hexagonal InGaSe2 [P63mc, hexagonal]
functional: PET-MAD-S 1.6+D3(BJ) (machine-learned potential)
elastic stiffness constant C44: 8.88 GPa

rocksalt ZrN [Fm-3m, cubic]
functional: r²SCAN
elastic stiffness constant C44: 124.3 GPa
Poisson's ratio (Hill): 0.252
speed of sound (longitudinal, polycrystalline): 8.097 km s⁻¹
polycrystalline transverse sound velocity: 4.664 km s⁻¹
Debye temperature from elastic constants: 672.2 K
experiment: C44 = 138 GPa (295 K, neutron scattering), Poisson's ratio = 0.26, Debye temperature = 515 K (calorimetric)

rhombohedral BiAsSe2Te [R3m, rhombohedral]
functional: PET-MAD-S 1.6+D3(BJ) (machine-learned potential)
elastic stiffness constant C44: 19.64 GPa
Poisson's ratio (Hill): 0.301

tetragonal In3PAs2 [I-4m2, tetragonal]
functional: GFN1-xTB (tight binding)
elastic stiffness constant C44: 21.50 GPa
Poisson's ratio (Hill): 0.366
theoretical Vickers hardness (Hv, empirical model): 2.548 GPa
speed of sound (longitudinal, polycrystalline): 3.887 km s⁻¹
polycrystalline transverse sound velocity: 1.787 km s⁻¹
Debye temperature from elastic constants: 198.6 K

tetragonal SrCu2S2 [I4/mmm, tetragonal]
functional: PET-OMat-S (machine-learned potential)
elastic stiffness constant C44: 17.75 GPa
Poisson's ratio (Hill): 0.337
speed of sound (longitudinal, polycrystalline): 4.638 km s⁻¹
polycrystalline transverse sound velocity: 2.298 km s⁻¹
Debye temperature from elastic constants: 293.2 K

Ag
functional: WC
elastic stiffness constant C44: 60.34 GPa
Poisson's ratio (Hill): 0.363
speed of sound (longitudinal, polycrystalline): 4.018 km s⁻¹
polycrystalline transverse sound velocity: 1.863 km s⁻¹
Debye temperature from elastic constants: 243.6 K
experiment: C44 = 45.3 GPa (single crystal, 298 K), Poisson's ratio = 0.367 (293 K, isotropic aggregate), longitudinal speed of sound = 3.66 km/s, transverse speed of sound = 1600 m/s, Debye temperature = 215 K (fcc, 298 K)

Au
functional: r²SCAN
elastic stiffness constant C44: 25.55 GPa
Poisson's ratio (Hill): 0.444
speed of sound (longitudinal, polycrystalline): 3.091 km s⁻¹
polycrystalline transverse sound velocity: 0.980 km s⁻¹
Debye temperature from elastic constants: 127.9 K
experiment: C44 = 42 GPa (fcc), Poisson's ratio = 0.422 (cast), longitudinal speed of sound = 3240 m/s, or 3.24 km/s (293 K, hard drawn), transverse speed of sound = 1200 m/s (293 K, hard-drawn), Debye temperature = 165 K (compiled low-temperature limit)

tetragonal Cd5Se4Te [I-4m2, tetragonal]
functional: PET-OMat-S (machine-learned potential)
elastic stiffness constant C44: 21.19 GPa
Poisson's ratio (Hill): 0.340
speed of sound (longitudinal, polycrystalline): 3.411 km s⁻¹
polycrystalline transverse sound velocity: 1.681 km s⁻¹
Debye temperature from elastic constants: 178.6 K

Ir
functional: GGA-PBEsol
elastic stiffness constant C44: 284.6 GPa
experiment: C44 = 270 GPa (0 K)

Mg3InGaO6 [R3m]
functional: MACE-MPA-0 (machine-learned potential)
elastic stiffness constant C44: 51.22 GPa
Poisson's ratio (Hill): 0.328
speed of sound (longitudinal, polycrystalline): 6.712 km s⁻¹
polycrystalline transverse sound velocity: 3.397 km s⁻¹
Debye temperature from elastic constants: 492.5 K

tetragonal La2O3 [P-4m2, tetragonal]
functional: SevenNet-l3i5 (machine-learned potential)
elastic stiffness constant C44: 23.10 GPa
Poisson's ratio (Hill): 0.334
speed of sound (longitudinal, polycrystalline): 5.075 km s⁻¹
polycrystalline transverse sound velocity: 2.534 km s⁻¹
Debye temperature from elastic constants: 318.3 K
experiment: La2O3 (P-3m1): Debye temperature = 433 K

tetragonal Ca3Ru2O7 [I4/mmm, tetragonal]
functional: SevenNet-0 (machine-learned potential)
elastic stiffness constant C44: 41.12 GPa
Poisson's ratio (Hill): 0.383
speed of sound (longitudinal, polycrystalline): 6.542 km s⁻¹
polycrystalline transverse sound velocity: 2.848 km s⁻¹
Debye temperature from elastic constants: 410.9 K
experiment: Ca3Ru2O7 (Cmc21): Debye temperature = 480 K (calorimetric, low-temperature heat capacity fit)

Al [Fm-3m]
functional: GGA-PBEsol
elastic stiffness constant C44: 44.25 GPa
Poisson's ratio (Hill): 0.307
speed of sound (longitudinal, polycrystalline): 7.199 km s⁻¹
polycrystalline transverse sound velocity: 3.797 km s⁻¹
Debye temperature from elastic constants: 500.7 K
experiment: C44 = 28.34 GPa (single crystal, 300 K), Poisson's ratio = 0.34 (face-centered cubic), longitudinal speed of sound = 6.38 km/s, transverse speed of sound = 3109 m/s (polycrystal), Debye temperature = 398 K (calorimetric, fitted to heat capacity curve)

wurtzite GaAs [P63mc, hexagonal]
functional: PET-OMAD-S (machine-learned potential)
elastic stiffness constant C44: 30.46 GPa
Poisson's ratio (Hill): 0.262
theoretical Vickers hardness (Hv, empirical model): 5.546 GPa
speed of sound (longitudinal, polycrystalline): 4.643 km s⁻¹
polycrystalline transverse sound velocity: 2.636 km s⁻¹
Debye temperature from elastic constants: 308.1 K
experiment: GaAs (F-43m): Poisson's ratio = 0.24, Knoop hardness = 7.5 GPa, longitudinal speed of sound = 5.24 km/s, transverse speed of sound = 3.35 km/s (300 K); GaAs (zincblende, F-43m): Debye temperature = 346 K (from elastic constants)

trigonal InGaAs2 [P3m1, trigonal]
functional: GGA-PBE
elastic stiffness constant C44: 24.77 GPa

Ni9GaAl2 [P4/mmm]
functional: SevenNet-l3i5 (machine-learned potential)
elastic stiffness constant C44: 104.9 GPa